Fe$_{2}$AuAl$_{3}$ (space group P4/mmm, tetragonal), 197Au Mössbauer effect | r2SCAN | electric quadrupole splitting at the gold nucleus: -0.83 mm/s | EFG tensor eigenvalue V$_{zz}$ for Au: -7.85 ×10²¹ V/m² | EFG asymmetry parameter η at the Au site: 0.00
Ba$_{3}$Lu$_{4}$O$_{9}$ (space group R32, rhombohedral) | GW (G0W0@r2SCAN) | computed E$_{g}$ (direct): 5.21 eV | quasi-particle pole strength at the conduction band bottom: 0.84 | bandgap calculated with spin–orbit coupling (SOC): 5.03 eV | computed lowest direct energy gap with spin–orbit effects: 5.03 eV [measured: Ba3Lu4O9 (R3): band gap = 5.64 eV (powder, diffuse reflectance)]
CuHg$_{2}$TeO$_{6}$ (space group C2/m, monoclinic) | r2SCAN+U | magnitude of the Hg quadrupole coupling constant: 213 MHz | highest Hg NQR frequency: 109 MHz
LaTaN$_{3}$ (space group C2/m, monoclinic) | r2SCAN | formation energy: -1.3 eV/atom